Simulation summary

According to DFT (PBEsol), O4ScW in I41/a (on the lattice of LuWO4) (remark: doubtful: the average over energy may be far from the value at the Fermi level itself, and can even change the other way) has a DOS within ~0.4 eV of EF of 0.524 states/eV per atom.

According to PET-OMat-S (machine-learned potential), W2Cu5Pt7Pd2 in I-42m (remark: without LO-TO splitting) has a top zone-centre optical mode of 212 cm^-1.

According to rMS-RPBEl, GePtTi in P4/nmm has an E_f of -0.61 eV per atom.

According to DFT (r2SCAN), Hf2MoO8Ti in C2/m has an average Mo-site bond length (6 nearest neighbors) of 2.039 Å.

According to DFT (PBEsol), MnNi6Zr in P4/mmm has a min. optical phonon freq. at Γ (imag. as negative) of 136.7 cm^-1.

At the DFT (PBEsol) level, ZrTiO4 in P2/c (-2% biaxial strain in the (010) plane) shows an electron effective mass of 1.83 m_e.

In the lab, C12H14N2O2S4 (P21/c) shows a = 13.802, b = 8.152, c = 7.032 Å (single crystal, 296 K, single-crystal X-ray diffraction, on the paper's own axes). According to HSE06+D3, C12H14N2O2S4 in P21/c has a lattice parameter a of 13.89 Å, a lattice constant b of 8.143 Å, a c lattice constant of 6.942 Å, a crystal density of 1.516 g/cm3, a mean distance to the closest neighbouring atom of 1.222 Å and a cell angle beta (conventional cell) of 104.8 deg.

At the DFT (PBEsol) level, Al4PtRu3 in R-3m (+1.5% biaxial strain in the (0001) plane) shows a volume of 13.6 Å³/atom.

According to B1WC, SrCaS4 in C2/m has a computed E_gap of 1.45 eV.

At the rVV10 level, MoNb2Pt in P4/mmm shows a DOS within ~0.2 eV of EF of 0.922 states/eV per atom and an average Fermi velocity of 3.838 10⁵ m/s.

According to r²SCAN+D3(BJ)-ATM+SOC, Ag4La3Pd4 in Immm has a DOS within ~0.4 eV of EF of 0.469 states/eV per atom.

According to DFT (LDA), HS2V in R3m (on the lattice of NbS2H) has a C33 of 13.33 GPa and a Poisson's ratio (Voigt–Reuss–Hill average) of 0.131.